Crystal & Space group & Functional & Volume [Å³ per atom] & observed \\
\hline
MoTiH$_3$ & #67 & r²SCAN & 8.1 & - \\
LiMg2AlS4 & Cmmm & r²SCAN & 16.9 & - \\
HfSeS & #156 & rev-vdW-DF2 & 23.5 & - \\
Na3BiO4 & P2/c & r2SCAN+rVV10 & 12.8 & volume 13.08 Å³/atom (diffraction) \\
ZnC$_2$ (zinc carbide) & #164 & DFT-LDA & 10.5 & - \\
AsBrSr2 & R-3m & r²SCAN & 33.2 & - \\
Ca$_2$La$_2$O$_7$B$_2$F$_2$ & #189 & r²SCAN & 12.8 & - \\
Pt$_2$YLaSi$_2$ & #187 & r²SCAN & 20.9 & - \\
TiOCl$_2$ (titanium(IV) oxychloride) & #44 & r2SCAN+D4 & 19.7 & - \\
Nb$_2$CN & #187 & GGA-PBEsol & 10.9 & - \\
Sn2GeBr6 & R-3m & r2SCAN+rVV10 & 32.1 & - \\
PtSe & #127 & r²SCAN & 20.6 & - \\
SnBrCl & #62 & r2SCAN+rVV10 & 29.7 & - \\
TiCaLi$_2$O$_4$ & #62 & r²SCAN & 11.7 & - \\
Ti$_3$O$_5$F & #123 & r2SCAN+rVV10 & 10.4 & - \\
Au$_2$MgPbS$_4$ & #82 & r2SCAN+rVV10 & 24.0 & - \\
BiTlF$_6$ & #148 & r2SCAN+rVV10 & 15.7 & - \\
CoReSi & #129 & r²SCAN & 12.2 & - \\
LiBaHS & P4/nmm & r²SCAN & 19.8 & - \\
CsPbF$_3$ (cesium lead trifluoride) & #1 & r2SCAN+rVV10 & 21.8 & CsPbF3 (Pm-3m): volume 21.77 Å³/atom (diffraction) \\
CoV & #221 & r²SCAN & 12.1 & - \\
hafnium tin carbide MAX phase & #194 & r2SCAN+rVV10 & 17.1 & - \\
La6B2N7 & C2/m & r2SCAN+rVV10 & 15.6 & - \\
NbO$_2$Br (niobium dioxide bromide) & #40 & r2SCAN+D4 & 17.6 & - \\